rhombohedral perovskite BiAlO$_{3}$ (-2.4% uniaxial strain along [0001]) was studied in GLLB-SC, where its conduction-band effective mass equals 0.44 m0.
Cu1 Mg1 Se2 [R3m] (+2% uniaxial strain along [0001]) was studied in DFT-PBEsol, where its mean transverse normal strain equals -0.726 %.
Within DFT-PBEsol, an atomically thin sheet of ordered Sn$_{0.5}$Ge$_{0.5}$Se (+4% biaxial strain in its plane) is found to have a conduction-band effective mass of 0.24 m0.
Cu1 In1 Pt1 [F-43m] was studied in DFT-PBE, where its volume equals 18.3 A^3/atom.
Within DFT-PBEsol, Al6 Co2 Cu1 Ni1 Pt2 [Pmm2] is found to have a lattice constant a of 3.107 Å, a lattice constant b of 4.054 Å, a cell length c of 12.13 Å, a mass per unit volume of 8.607 g/cc, an avg. NN distance r$_{NN}$ of 2.505 Å and a shortest Co–neighbor distance in the first coordination shell of 2.445 Å.
Within PET-OMAD-S (machine-learned potential), Sn3Si7 [R3m] is found to have a Hill-averaged shear modulus G$_{H}$ of 31.28 GPa, a modulus of elasticity (Hill average) of 81.22 GPa, an elastic modulus C$_{11}$ of 115.2 GPa, an elastic modulus C$_{12}$ of 45.42 GPa, an elastic modulus C$_{13}$ of 38.87 GPa and an elastic modulus C$_{33}$ of 126.8 GPa.
Within DFT-r2SCAN, Ag1 Li2 Sn1 [F-43m] is found to have a DOS within ~0.2 eV of E$_{F}$ of 0.260 states/eV per atom and a mean Fermi velocity ⟨v$_{F}$⟩ of 10.34 10⁵ m/s.
skutterudite LaOs$_{4}$As$_{12}$ was studied in AM05, where its DOS within ~0.4 eV of E$_{F}$ equals 0.304 states/eV per atom.
Within DFT (LDA), SbSI [Pnma] (remark: doubtful) is found to have a m$_{h}$* (harmonic average over directions) of 0.560 m0.
Mg1 O4 W1 [Cmcm] was studied in DFT-PBEsol, where its v$_{t}$ (polycrystal) equals 2.691 km s⁻¹ and its Debye temperature Θ$_{D}$ from the average sound velocity equals 374.9 K.
Co1 Ge1 Ni1 Si1 [Pm] was studied in DFT-PBE (remark: doubtful: it includes the strain energy of another functional's geometry), where its heat of formation equals -0.36 eV/atom.
Ge1 Ni1 Ru1 [P6$_{3}$/mmc] was studied in DFT (LDA), where its DOS within ~0.2 eV of E$_{F}$ equals 0.823 states/eV per atom.
As1 B1 Ga1 N1 [P3m1] (at 1 GPa) was studied in rev-vdW-DF2, where its lattice constant a equals 2.649 Å, its cell length c equals 9.133 Å, its mass per unit volume equals 5.069 g/cc, its avg. NN distance r$_{NN}$ equals 2.090 Å, its shortest Ga–neighbor distance in the first coordination shell equals 2.649 Å and its distance from gallium to the furthest atom in its first coordination sphere equals 2.899 Å.
Within HSE06@PBE, HfZrS3Se [P3m1] (+3.6% biaxial strain in the (0001) plane) is found to have a calculated E$_{g}$ (direct) of 2.327 eV.
Fe [Fm-3m] was studied in MACE-MPA-0 (machine-learned potential), where its compression modulus equals 64 GPa. Experiment gives Fe (Im-3m) a bulk modulus of 168.3 GPa (300 K).
zinc-blende FeN (-1.6% uniaxial strain along [110]) was studied in DFT-PBE, where its volume equals 9.4 A^3/atom. When unstrained FeN (F-43m) is measured, the volume is 9.99 Å³/atom (diffraction).